Computed values

[HSE06] L12 Fe3Ge: lowest optical phonon frequency at Γ (imaginary shown as negative) = 194.9 cm⁻¹
[HSEsol] TaYAs (I4/mmm), (001)-plane biaxial strain: +2.25%: lowest optical phonon frequency at Γ (imaginary shown as negative) = 123.1 cm⁻¹
[GGA-PBEsol] AuCs2As (Cmcm), (001)-plane biaxial strain: -1.5%: lowest optical phonon frequency at Γ (imaginary shown as negative) = 29.45 cm⁻¹
[BEEF-vdW] Ca2SeH2 (I4/mmm), with the lattice vectors of Sr2SeH2: lowest optical phonon frequency at Γ (imaginary shown as negative) = 11.20 cm⁻¹
[GGA-PBEsol] RuGa2 (Fddd), -2% biaxial strain in the (100) plane: lowest optical phonon frequency at Γ (imaginary shown as negative) = 67.64 cm⁻¹, mean phonon thermal conductivity κph at a temperature of 300 K = 9.817 W m-1 K-1, Tr(κL)/3 at 300 K with zero isotopic mass variance = 10.10 W m-1 K-1; vs lab value: unstrained RuGa2 (Fddd): thermal conductivity 7 W/(m K) (polycrystal, 95% dense, 295 K, laser flash)
[GGA-PBEsol] TlZnCsF4 (I4mm): lowest optical phonon frequency at Γ (imaginary shown as negative) = 32.66 cm⁻¹, average ε∞ = 2.964, directionally averaged long-wavelength refractive index = 1.722, Δn (ne − no) = -0.043
[PET-OMat-S (machine-learned potential)] Ni2AlMo3 (P3m1): lowest optical phonon frequency at Γ (imaginary shown as negative) = -65.37 cm⁻¹
[GGA-PBEsol] TiBaN2 (I-42d), at 5 GPa: lowest optical phonon frequency at Γ (imaginary shown as negative) = 83.52 cm⁻¹, average ε∞ = 7.978, directionally averaged long-wavelength refractive index = 2.825, Δn (ne − no) = -0.202